First-principles data

compound	space group	system	theory	remark	calculated band gap [eV]	measured
tetragonal CsBe4As3	P4/mmm	-	sX-LDA	-	0.85	-
orthorhombic MnB4	Immm	all spins aligned parallel	DFT-HSE06	-	0.00	-
NbCoNi2Al4	P4/mmm	-	DFT-HSE06	-	0.00	-
tetragonal LiAlSe2	I-42d	-	DFT-r2SCAN	-	3.52	LiAlSe2 (Pna21): band gap = 3.6 eV (powder, optical band gap)
triclinic C22H12N2O2S	P-1	P = 1 GPa	DFT (LDA)	-	0.78	-
orthorhombic SnVF5	Immm	ferromagnetic	DFT-r2SCAN	doubtful	0.50	-
trigonal PtZrSnSe6	P312	-	B3PW91	-	1.68	-
rhombohedral ordered Ni3Si0.5Ge0.5	R-3m	-	DFT-PBEsol	-	0.00	-
monoclinic MgLi2SiS2Se2	Pm	Pm configuration, 50% heteroatomic pairs	DFT-HSE06	-	3.58	-
orthorhombic Mn2Co3NiAu2N	Fmm2	(001) in-plane biaxial strain of -2.25%, no out-of-plane cell relaxation	PBEsol+DMFT	-	0.00	-
orthorhombic AlBiSe	Pnma	keeping the AlBiTe lattice	DFT-HSE06	-	1.59	-
YAuSnS3	Cmcm	+1.5% biaxial strain in the (001) plane	DFT-HSE06	-	1.51	-